We ran PBE on ScFe4Al8 (I4/mmm, #139) and found that its cell parameter a is 8.600 Å and its lattice parameter c is 5.000 Å. As measured, it has a = 8.602, c = 4.998 Å.
We ran PBEsol on CaCdZnO3 (P3m1, #156) and found that its cell parameter a is 3.513 Å, its lattice parameter c is 16.86 Å, its mass density is 4.900 g/cc, its average nearest-neighbor distance is 2.081 Å, its minimum first-shell coordination distance d_min of Ca is 2.160 Å and its maximum first-shell bond length around calcium is 2.256 Å.
We ran PBE on BaSrHf2O6 (P4/mmm, #123) (under 3 GPa) and found that its cell parameter a is 5.863 Å, its lattice parameter c is 4.143 Å, its mass density is 7.903 g/cc, its average nearest-neighbor distance is 2.242 Å and its average of the 6 shortest interatomic distances from the Hf site is 2.073 Å.
When Eu3Pd6Ge2 (Im-3m, #229) is calculated with PBE+U, the cell parameter a is 9.719 Å.
We ran r2SCAN on KCoF3 (P4/mmm) (remark: doubtful: the run may have ended in a false, metastable or unconverged electronic or spin state) and found that its cell parameter a is 4.020 Å and its lattice parameter c is 4.061 Å.
When InGaPSb (Pmm2, #25) (under biaxial strain of +1% in the (001) plane) is calculated with PBEsol, the cell parameter a is 4.228 Å, the cell parameter along the b axis is 4.296 Å, the lattice parameter c is 5.970 Å, the mass density is 5.165 g/cc, the average nearest-neighbor distance is 2.529 Å and the minimum first-shell coordination distance d_min of P is 2.456 Å.
We ran r2SCAN on Ta2WTiSi4 (Pmm2, #25) and found that its cell parameter a is 3.031 Å, its cell parameter along the b axis is 7.970 Å, its lattice parameter c is 5.069 Å, its mass density is 9.574 g/cc and its average nearest-neighbor distance is 2.612 Å.
When KNiP3O9 (R3, #146) is calculated with PBE+U, the cell parameter a is 10.23 Å and the lattice parameter c is 7.083 Å. Experimentally, it has a = 10.09, c = 6.975 Å.
When Sn3Ge (C2/c, #15) (under biaxial strain of -2.4% in the (001) plane) is calculated with PBEsol, the cell parameter a is 6.087 Å, the cell parameter along the b axis is 15.63 Å, the lattice parameter c is 4.335 Å, the mass density is 7.353 g/cc, the average nearest-neighbor distance is 2.855 Å and the minimum first-shell coordination distance d_min of Ge is 2.693 Å.
We ran r2SCAN on SiGe7 (Cm, #8) and found that its cell parameter a is 14.82 Å, its cell parameter along the b axis is 3.971 Å, its lattice parameter c is 6.879 Å, its mass density is 4.969 g/cc, its average nearest-neighbor distance is 2.427 Å and its conventional unit cell angle β is 117.6 °.
When Ca2TiZrO6 (P4/mmm, #123) is calculated with r2SCAN, the cell parameter a is 5.625 Å, the lattice parameter c is 4.014 Å, the mass density is 4.121 g/cc, the average nearest-neighbor distance is 2.127 Å, the minimum first-shell coordination distance d_min of Zr is 2.007 Å and the maximum first-shell bond length around zirconium is 2.052 Å.
We ran PBEsol on MgCdNF (P3m1, #156) (under 3 GPa) and found that its cell parameter a is 3.471 Å, its lattice parameter c is 5.661 Å, its mass density is 4.773 g/cc, its average nearest-neighbor distance is 2.025 Å, its minimum first-shell coordination distance d_min of N is 2.041 Å and its maximum first-shell bond length around nitrogen is 2.052 Å.